brannerite-type V2MgO6 (space group No. 12); r2SCAN+U; volume 11.2 Å³/atom [measured: volume 11.28 Å³/atom (diffraction)]
OsLa3 (space group No. 62); r2SCAN meta-GGA; volume 31.4 Å³/atom
Rb3MoBr6 (space group P6322); r2SCAN+rVV10; density 3.19 g/cm³; energy above competing phases 86 meV/atom; cohesive energy 3.19 eV/atom; states at Fermi level 0.00 per eV per atom
PbO-type FeSe, treated as non-magnetic; r2SCAN meta-GGA; density 5.87 g/cm³; cohesive energy 3.63 eV/atom; states at Fermi level 0.639 per eV per atom [measured: FeSe (P4/nmm): density 6.78 g/cm³, cohesive energy 707 kJ/mol (heats of formation)]
Rb2Mn2O9Se2 (space group No. 160); r2SCAN+U; formation energy -1.54 eV/atom
Hf2TiCo3As3 (space group P3m1); r2SCAN meta-GGA; volume 15.5 Å³/atom
Al4PtRh2Ru (space group No. 139); r2SCAN meta-GGA; volume 13.4 Å³/atom
alpha-VO(SO4) (space group P4/n); r2SCAN+rVV10; calculated band gap 1.60 eV
Ba2SbI (space group No. 225); PBEsol, harmonic; lowest optical phonon at Γ (negative if imaginary) by PBEsol 69 cm⁻¹; highest phonon at Γ without the LO shift by PBEsol 87 cm⁻¹; lowest phonon among the waves that double the cell (negative if imaginary) by PBEsol 22 cm⁻¹; most imaginary phonon (negative, or 0 if there is none) by PBEsol 0 cm⁻¹; top of the phonon spectrum by PBEsol 122 cm⁻¹; mean phonon frequency by PBEsol 69 cm⁻¹
MnTcO3 (space group R3c), transition: Néel; PBE force theorem; Curie-Weiss temperature by the force theorem -724 K; magnon bandwidth by the force theorem 253 meV; magnon speed by the force theorem 21.5 km/s
SnGe4Te5 (space group No. 160); DFT (PBEsol); magnetic moment 0.00 μB/atom
double perovskite WZnBa2O6, gap: HSE06; the Bethe-Salpeter equation (on r2SCAN's bands, from HSE06's gap); photon energy of the first bright exciton (counted from HSE06's gap) 3.91 eV
AuCuLi2Te2 (space group No. 115); r2SCAN meta-GGA; density 6.66 g/cm³; energy above competing phases 180 meV/atom; cohesive energy 2.96 eV/atom
ZnSrGe (space group No. 194); r2SCAN meta-GGA; formation energy -0.61 eV/atom
CoNa3F6 (space group No. 2); r2SCAN+U; density 3.17 g/cm³; energy above competing phases 14 meV/atom
Cs2SiTe3 (space group C2/m); r2SCAN+rVV10; magnetic moment 0.00 μB/atom
VHgLiO4 (space group No. 24); r2SCAN meta-GGA; density 5.91 g/cm³; energy above competing phases 33 meV/atom; cohesive energy 4.48 eV/atom
Cu2BaSi2 (space group No. 129); r2SCAN meta-GGA; magnetic moment 0.00 μB/atom
alpha-ZrNBr; rev-vdW-DF2; volume 21.6 Å³/atom [measured: volume 21.37 Å³/atom (diffraction)]
ScCoSi (space group P63/mmc); r2SCAN meta-GGA; largest atomic moment 0.89 μB; magnetisation 0.00 T; size of the spin polarisation at Fermi level 0.0 %; lead of parallel spins over the best other order -37 meV per magnetic atom
alpha-MoB(1 1 2) surface; RPBE; adsorption energy of O by RPBE -0.77 eV
NiMg (space group No. 221); r2SCAN meta-GGA; bulk modulus 97 GPa
CeIr2AlSi (space group P4/nmm); DFT (PBE); volume 17.8 Å³/atom
PdYGe2 (space group No. 63); r2SCAN meta-GGA; volume 19.4 Å³/atom
IrMnGe (space group No. 194); r2SCAN meta-GGA; calculated band gap 0.00 eV
Be2Rh4CaGe2 (space group No. 139); r2SCAN meta-GGA; density 7.80 g/cm³; cohesive energy 5.06 eV/atom; states at Fermi level 0.363 per eV per atom
V2LaSrO6 (space group No. 225); r2SCAN meta-GGA; volume 11.6 Å³/atom
N3S5HO4 (space group No. 1); r2SCAN+D4; density 2.16 g/cm³; energy above competing phases 251 meV/atom
MgSiF6 (space group No. 163); r2SCAN meta-GGA; formation energy -3.59 eV/atom
FeInO2(OH)2 (space group Cc); r2SCAN meta-GGA; largest atomic moment 3.82 μB; magnetisation 0.00 T; lead of parallel spins over the best other order -126 meV per magnetic atom
Ti2PtO6 (space group No. 162); r2SCAN+rVV10; bulk modulus 70 GPa
Tl2Hg2Se3S (space group P1); r2SCAN+rVV10; calculated band gap 1.21 eV